formula & symmetry & system & functional & calculated electronic band gap [eV] & measured \\
\hline
CuAlO2 & C2 & - & PBEsol & 0.24 & - \\
tetragonal Mg$_3$S$_2$Se & P-4m2 & - & PBEsol0 & 4.47 & - \\
monoclinic LiKCsSb & P2$_1$/m & - & DD-r2SCANH & 2.17 & - \\
tetragonal Ta$_4$Sn$_4$TeSe$_3$ & I4mm & +1% biaxial strain in the (001) plane & HSE06+D3(BJ) & 0.00 & - \\
Cs2KYBr6 & Fm-3m & - & GLLB-SC & 7.66 & - \\
Ti2ZrMoS8 & P2/m & -2.25% uniaxial strain along [100], other dimensions held & HSE06 & 0.00 & - \\
rhombohedral nickel(II) oxide & R-3m & +1.5% uniaxial strain along [1-100], other dimensions held & PBEsol+DMFT & 4.45 & unstrained NiO (R-3m): band gap = 4.0 eV (powder, O K-edge x-ray emission and absorption) \\
rhombohedral HfLaP$_2$ & R-3m & - & AM05 & 0.00 & - \\
BaSrIn4O8 & Pm & at 4 GPa & LMBJ & 4.30 & - \\
tetragonal Pd$_2$Rh$_2$SbAs & P4mm & +2% uniaxial strain along [110], other dimensions held & MS-B86bl & 0.00 & - \\
orthorhombic Ga$_2$ZnLu$_9$ & Cmmm & - & HISS & 0.00 & - \\
tetragonal Ni$_2$GdP$_2$ & I4/mmm & - & r2SCAN & 0.00 & - \\
cubic Pb$_2$ZrCaO$_6$ & F-43m & - & LDA & 2.62 & - \\
orthorhombic silver gallium telluride & Amm2 & - & r2SCAN-L & 0.00 & AgGaTe2 (chalcopyrite, I-42d): band gap = 1.32 eV (direct) \\
MgGa2Te4 & Fmm2 & - & PBEsol & 0.49 & - \\
SrPbO3 & I4/mcm & on the lattice of SrRuO3 & HSE12s & 2.39 & unstrained SrPbO3 (Pnma): band gap = 1.76 eV (optical) \\